Simulation summary

Q: What does r2SCAN meta-GGA give for monoclinic Al3Ga2Sb4Si in #5?
A: The total magnetic moment per atom is 0.0 Bohr magnetons per atom.

Task: estimate the r2SCAN meta-GGA result for NaAg3O2 in Ibam.
Answer: volumetric mass density 6.61 g/cm3, energy relative to competing phases -25 meV per atom and E_coh 3.13 eV per atom

Task: estimate the r2SCAN meta-GGA result for orthorhombic lanthanum bismuth sulfide (LaBi3S6) in #26.
Answer: high-frequency dielectric constant ε_∞ 10.12

Task: estimate the HSE06 hybrid DFT result for chalcopyrite cadmium silicon phosphide.
Answer: calculated lowest direct bandgap 2.02 eV, volumetric mass density 3.96 g/cm3 and energy relative to competing phases -105 meV per atom
When it is measured, the smallest direct gap is 2.65 eV (298 K) and the density is 4 g/cm³ (chalcopyrite).

Q: What does r2SCAN meta-GGA give for cubic titanium aluminum hydride (Ti3AlH) in #221?
A: The ΔE_f is -0.4 eV per atom.

Task: estimate the HSE06+D3 result for tetragonal cadmium indium selenide (CdIn2Se4) in #111.
Answer: volume 28 Å³/atom

Task: estimate the HSE06 hybrid DFT result for tetragonal calcium tin sulfide (CaSnS2) in #141.
Answer: calculated lowest direct bandgap 1.03 eV

Task: estimate the r2SCAN meta-GGA result for K2Zn(SeO3)2 in R-3m.
Answer: high-frequency dielectric constant ε_∞ 3.11

Q: What does r2SCAN+rVV10 give for Sr2Cu6P5 in I4/mmm?
A: The majority-minus-minority spin polarisation of the current is 0.0 %, the r.m.s. velocity on the Fermi surface is 5.56 10⁵ m/s, the smallest unscreened plasma frequency for any polarisation direction is 2.63 eV, the ρ × λ is 29.8 10⁻¹⁶ Ω m², the product of bulk resistivity and mean free path along the most favourable axis is 26.3 10⁻¹⁶ Ω m² and the product of bulk resistivity and mean free path along the least favourable axis is 40.3 10⁻¹⁶ Ω m².

Q: What does HSE06 hybrid DFT give for Sr2InTaO6 in I4/m?
A: The high-frequency dielectric constant ε_∞ is 3.92, the minimum optical phonon frequency at q = 0 is -78 1/cm and the highest Γ-point phonon frequency including LO–TO splitting is 841 1/cm.

Task: estimate the r2SCAN meta-GGA result for NbV2 in Fd-3m.
Answer: minimum over directions of the r2SCAN phonon-limited resistivity ρ at 300 K 99.77 μΩ·cm, maximum-to-minimum directional resistivity ratio from the r²SCAN functional 1, electrical resistivity due to phonon scattering at 77 K, calculated with Ziman's formula and the r2SCAN functional 12.55 μΩ·cm, phonon-limited (1/ρ)(dρ/dT) at T = 300 K from r2SCAN 0.38 % per K, Drude momentum relaxation time at T = 300 K calculated with r²SCAN 4.7 fs and intraband plasma energy at the r2SCAN level 3.24 eV

Task: estimate the GGA-PBEsol result for trigonal lithium germanide (Li2Ge) in #164.
Answer: volumetric mass density 3.27 g/cm3 and DOS(E_F) 0.21 per eV per atom

Task: estimate the r2SCAN meta-GGA result for cubic technetium hydride (Tc4H3) in #227.
Answer: volume 9 Å³/atom

Q: What does r2SCAN meta-GGA give for C14 Laves phase BaMg2?
A: The minimum over directions of the r2SCAN phonon-limited resistivity ρ at 300 K is 43.30 μΩ·cm, the maximum-to-minimum directional resistivity ratio from the r²SCAN functional is 3.07, the electrical resistivity due to phonon scattering at 77 K, calculated with Ziman's formula and the r2SCAN functional is 11.01 μΩ·cm, the phonon-limited (1/ρ)(dρ/dT) at T = 300 K from r2SCAN is 0.348 % per K, the Drude momentum relaxation time at T = 300 K calculated with r²SCAN is 9.6 fs and the intraband plasma energy at the r2SCAN level is 3.02 eV.

Q: What does HSE06 hybrid DFT give for orthorhombic CsF3HfO in #47?
A: The calculated VBM–CBM gap is 6.1 eV.

Q: What does anisotropic Eliashberg theory in PBEsol give for hexagonal intermetallic ZrBeZn in #186?
A: The anisotropic Eliashberg T_c is 0.0 K.

Q: What does GGA-PBEsol give for hexagonal intermetallic ZnAl in #187 (wavelength: 633, thickness: 10)?
A: The average 400–700 nm optical absorption per particle volume for a small spherical nanoparticle in water is 2.4 μm² per μm³, the average 700–1350 nm optical absorption per particle volume for a small spherical nanoparticle in water is 0.7 μm² per μm³ and the mean imaginary relative permittivity ε″ due to interband transitions in the 800–2500 nm range is 100.8.

Q: What does r2SCAN meta-GGA give for orthorhombic intermetallic Ta2V3Ga in #38?
A: The total magnetic moment per atom is 0.0 Bohr magnetons per atom.

Q: What does HSE06 hybrid DFT give for trigonal zinc antimonate (ZnSb2O6) in #162?
A: The calculated lowest direct bandgap is 3.60 eV.
Experiment gives ZnSb2O6 (P42/mnm) a band gap of 3.31 eV (single crystal, 295 K, UV-vis absorption edge).

Task: estimate the r2SCAN+rVV10 with independent particles and HSE06's gap, at long wavelengths result for rhombohedral strontium orthoborate (Sr3(BO3)2) in #167.
Answer: IPA birefringence Δn(0) in the static limit 0.084 and long-wavelength refractive index (IPA) 1.70

Task: estimate the GGA-PBEsol result for orthorhombic intermetallic Rh2IrPt4Cu2 in #71 (wavelength: 633, thickness: 10).
Answer: plasma energy (minimum over polarisation directions) 3.77 eV, reflectance (633 nm) 76 %, −ε′/ε″ (633 nm) 0.79, L* colour parameter 89, CIELAB a* 0.00 and CIE b* 4

Task: estimate the r2SCAN+rVV10 result for orthorhombic potassium copper gallium phosphide (K2CuGaP2) in #51.
Answer: volumetric mass density 3.26 g/cm3, energy relative to competing phases 7 meV per atom and E_coh 3.18 eV per atom

Task: estimate the r2SCAN meta-GGA result for tetragonal intermetallic LiRhSn4 in #140.
Answer: energy width of the hyperbolic regime 0.00 eV, chroma √(a*² + b*²) 2, L* colour parameter 82, CIELAB a* 1, CIE b* 1 and plasma energy (minimum over polarisation directions) 2.31 eV

Task: estimate the r2SCAN+rVV10 result for orthorhombic intermetallic ThRhBi in #62.
Answer: volume 25 Å³/atom

Q: What does r2SCAN meta-GGA give for Sc4Pt3 in P4/mmm (remark: the magnetic order is undecided)?
A: The total magnetic moment per atom is 0.1 Bohr magnetons per atom.

Task: estimate the r2SCAN+rVV10 result for EuCl9 in R-3.
Answer: volumetric mass density 2.75 g/cm3, energy relative to competing phases 134 meV per atom and E_coh 2.37 eV per atom

Q: What does HSE06 hybrid DFT give for PtHf2Se4S2 in C2/m?
A: The calculated lowest direct bandgap is 1.49 eV.

Task: estimate the r2SCAN meta-GGA result for hexagonal Laves phase Al2Hf.
Answer: total magnetic moment per atom 0.0 Bohr magnetons per atom

Task: estimate the r2SCAN meta-GGA result for rhombohedral GaH6O6P3 in #167.
Answer: volume 16 Å³/atom

Q: What does r2SCAN+rVV10 give for monoclinic BrInTe in #14?
A: The total magnetic moment per atom is 0.0 Bohr magnetons per atom.

Task: estimate the r2SCAN meta-GGA result for orthorhombic cesium sodium titanium oxide (CsNaTiO3) in #63 (remark: without LO-TO splitting).
Answer: maximum zone-center phonon frequency (no LO-TO splitting) 806 1/cm

Q: What does r2SCAN meta-GGA give for orthorhombic barium gallium nitride (Ba3Ga2N4) in #52?
A: The volumetric mass density is 6.15 g/cm3, the energy relative to competing phases is -21 meV per atom and the E_coh is 4.16 eV per atom.
In experiments on Ba3Ga2N4 (Pnna), the density is 6.148 g/cm³ (orthorhombic, calculated from X-ray cell).